Simulation summary

RPBE gives B1 YS a density of electronic states g(E) within roughly 0.2 eV on either side of the Fermi level of 0.474 states/eV per atom, a mean carrier speed at the Fermi energy of 8.406 10⁵ m/s, a VRH shear modulus G of 41.01 GPa, a Young's modulus E in the Hill approximation of 106.4 GPa, a c11 of 211.7 GPa and a c12 of 25.46 GPa. As measured, YS (Fm-3m) has a shear modulus of 48.88 GPa (single crystal, isotropic average of ultrasonic single-crystal elastic constants), a Young's modulus of 125.5 GPa (single crystal, isotropic average of ultrasonic single-crystal elastic constants), a C11 of 250 GPa and a C12 of 20 GPa.
LDA predicts that IrCo5 [Cmmm] (-3% uniaxial strain along [100]) has a density of electronic states g(E) within roughly 0.2 eV on either side of the Fermi level of 1.646 states/eV per atom, a near-E_F spin polarization of -6.74 % and a largest on-site spin moment of 1.321 μ_B.
PBEsol predicts that MoTiSi4 [Amm2, orthorhombic] (+2.4% biaxial strain in the (100) plane) has a density of electronic states g(E) within roughly 0.2 eV on either side of the Fermi level of 0.603 states/eV per atom, an E_strain of 8.432 meV atom⁻¹ and an avg. in-plane stress (+ = tension) of 4.373 GPa.
LDA gives Hg2SSe [Amm2, orthorhombic] a density of electronic states g(E) within roughly 0.2 eV on either side of the Fermi level of 0.376 states/eV per atom and a mean carrier speed at the Fermi energy of 6.198 10⁵ m/s.
rev-vdW-DF2 predicts that Ge2Fe2O5 [P-3m1, trigonal] has a density of electronic states g(E) within roughly 0.2 eV on either side of the Fermi level of 0.634 states/eV per atom, a near-E_F spin polarization of -36.02 % and a largest on-site spin moment of 3.134 μ_B.
PBE gives EuCaMn4P4 [P2/m] (-0.8% biaxial strain in the (001) plane) (remark: doubtful) a density of electronic states g(E) within roughly 0.2 eV on either side of the Fermi level of 0.690 states/eV per atom and a near-E_F spin polarization of 24.72 %.
PBEsol gives K2CoNiF6 [P4/mmm] (+0.5% biaxial strain in the (001) plane) (remark: doubtful: the run may have ended in a false, metastable or unconverged electronic or spin state) a density of electronic states g(E) within roughly 0.2 eV on either side of the Fermi level of 0.781 states/eV per atom, a near-E_F spin polarization of -66.37 %, a largest on-site spin moment of 2.617 μ_B, an E_strain of 0.157 meV atom⁻¹ and an avg. in-plane stress (+ = tension) of 1.541 GPa.
PBE gives CaCu5-type SrCu5 [P6/mmm] a density of electronic states g(E) within roughly 0.2 eV on either side of the Fermi level of 0.474 states/eV per atom.
PBE gives CuAuHf2Si4 [P-4m2, tetragonal] (+1.6% biaxial strain in the (110) plane) a density of electronic states g(E) within roughly 0.2 eV on either side of the Fermi level of 0.393 states/eV per atom.
LDA predicts that MoW [P2/m, monoclinic] has a density of electronic states g(E) within roughly 0.2 eV on either side of the Fermi level of 0.531 states/eV per atom.
PBE+SOC gives SnIn5 [R32, rhombohedral] (remark: doubtful: the k-mesh, or the interpolation on it, may be too coarse) a density of electronic states g(E) within roughly 0.2 eV on either side of the Fermi level of 0.521 states/eV per atom.
SCAN predicts that TaNbCN [P3m1] (+2.4% uniaxial strain along [0001]) has a density of electronic states g(E) within roughly 0.2 eV on either side of the Fermi level of 0.513 states/eV per atom and a mean carrier speed at the Fermi energy of 3.804 10⁵ m/s.
BLYP predicts that AlCu2Ag2 [R3m, rhombohedral] (+2.4% uniaxial strain along [0001]) (remark: doubtful: the k-mesh, or the interpolation on it, may be too coarse) has a density of electronic states g(E) within roughly 0.2 eV on either side of the Fermi level of 0.291 states/eV per atom.
PBE gives δ-WN (-0.5% biaxial strain in the (11-20) plane) a density of electronic states g(E) within roughly 0.2 eV on either side of the Fermi level of 0.492 states/eV per atom, a mean carrier speed at the Fermi energy of 7.245 10⁵ m/s, an E_strain of 1.321 meV atom⁻¹ and an avg. in-plane stress (+ = tension) of -4.147 GPa.
LDA gives Ru3Ta [Pm-3m, cubic] a density of electronic states g(E) within roughly 0.2 eV on either side of the Fermi level of 1.059 states/eV per atom and a mean carrier speed at the Fermi energy of 5.070 10⁵ m/s.
MS2 predicts that AlB2-type HfB2 has a density of electronic states g(E) within roughly 0.2 eV on either side of the Fermi level of 0.097 states/eV per atom.